Task: estimate the r2SCAN result for Ti2Ni2GePt (Pmn21).
Answer: theoretical band gap 0.00 eV

Task: estimate the LDA result for LaCoSi (P4/nmm).
Answer: theoretical band gap 0.00 eV

Q: What does PBE0@PBE give for the (11-20) surface plane of ordered GaP₀.₅As₀.₅ (P3m1) (film 5.9 angstroms in thickness)?
A: The theoretical band gap is 2.22 eV.
In experiments on bulk GaP0.5As0.5 (alloy, F-43m), the band gap is 2.0 eV (300 K).

Q: What does LDA give for BN (F-43m)?
A: The theoretical band gap is 4.35 eV.
As measured, it has a band gap of 6.4 eV (cubic).

Q: What does r2SCAN give for the (100) surface plane of HfNi₂Si₂ (I4/mmm) (film 5.6 angstroms in thickness)?
A: The theoretical band gap is 0.00 eV.

Q: What does PBE give for the (001) surface plane of Au (gold) (film 10.3 angstroms in thickness)?
A: The theoretical band gap is 0.00 eV.
Experiment gives bulk Au (Fm-3m) a band gap of 0 eV (a metal, no gap).

Q: What does RPBE give for a film, in (001) orientation, of PdAg₂ (≈9-Å-thick layer, film plane {110} in the underlying cubic frame)?
A: The theoretical band gap is 0.00 eV.

Task: estimate the PBEsol result for TaAl₄ (C2/m).
Answer: theoretical band gap 0.00 eV